When NiIn4 [I4/mmm, No. 139] is calculated with PET-OMat-S (machine-learned potential), the E_f is 0.0 eV/atom. In experiments on CaCO3 (calcite, R-3c) at ambient pressure, the static permittivity is 8 (300 K). We ran DFT-PBEsol on calcite CaCO3 [R-3c] (at 6 GPa) and found that its ε(0) is 15. In experiments on unstrained SiO2 (P42/mnm), the optical gap is 8.75 eV (single crystal, 290 K, optical absorption threshold). We ran HSE06@PBE on coesite (SiO2) [C2/c, No. 15] ((001) in-plane biaxial strain of -4.5%, no out-of-plane cell relaxation) and found that its computed smallest valence-to-conduction band gap at the same k-point is 8.383 eV. Measurements on unstrained SnO2 (rutile, P42/mnm) find a highest zone-centre phonon of 777 cm⁻¹ (single crystal, B2g mode). When fluorite-type SnO2 (cell parameters taken from ZrO2) is calculated with DFT-PBEsol (remark: without LO-TO splitting), the highest-frequency Γ mode without LO–TO splitting is 527 cm^-1. When SiC [P6_3/mmc, No. 194] is calculated with PBE+D3(BJ), the DOS within ~0.2 eV of E_F is 0.110 states/eV per atom and the energy difference ΔE with respect to the wurtzite phase is 710.3 meV/atom. In the lab, unstrained Fe5B2P (tetragonal Cr5B3 type, I4/mcm) shows a saturation moment per atom of 1 μB (ceramic, 5 K, SQUID magnetometry). We ran DFT (LDA) on Fe5B2P [I4/mcm, No. 140] ((001) plane strained biaxially by +4.5%) and found that its net magnetic moment μ is 0.9 μB per atom. We ran DFT-PBE on GeSn2N4 [I-42d, No. 122] (under an applied pressure of 8 GPa) and found that its minimum optical phonon frequency ω_min at the Γ point (imaginary modes negative) is 87.86 cm^-1. When Hg5STe4 [R3m, No. 160] is calculated with DFT (LDA), the E_f is -0.1 eV/atom. We ran DFT-PBE on Gd2CuO4 [I4/mmm, No. 139] (uniaxial [001] strain of -1%) and found that its maximum site-projected spin moment is 6.768 μ_B, its energy relative to the unstrained structure is 0.997 meV/atom and its uniaxial stress σ (positive in tension) is -2.160 GPa. We ran DFT-PBEsol on Hf2Ti3VN6 [Cm, No. 8] (uniaxial [001] strain of +1%) and found that its largest Hf–ligand distance in the first coordination shell is 2.242 Å and its avg. transverse strain ε_T is -0.241 %. We ran MACE-MPA-0 (machine-learned potential) on Ga6P4SbAs [Pm, No. 6] ((001) plane strained biaxially by -3.6%) and found that its V/N is 22 Å^3/atom. When ZnSbS [Pnma, No. 62] is calculated with PET-OMat-S (machine-learned potential), the bulk modulus B_0 is 31 GPa. We ran DFT-PBEsol on Ta5SbAs3 [Cm] and found that its DOS within ~0.2 eV of E_F is 0.330 states/eV per atom. We ran optB88-vdW on MoN [I4/mmm, No. 139] and found that its DOS within ~0.2 eV of E_F is 0.455 states/eV per atom and its Fermi velocity averaged over the Fermi surface is 4.910 10⁵ m/s. When NaLi3H4 [Pmmm, No. 47] is calculated with DFT-PBEsol (remark: without LO-TO splitting), the highest-frequency Γ mode without LO–TO splitting is 1135 cm^-1. When Mo2SeTe3 [P3m1] (-0.75% biaxial strain in the (0001) plane) is calculated with GLLB-SC, the computed VBM–CBM gap is 0.8 eV.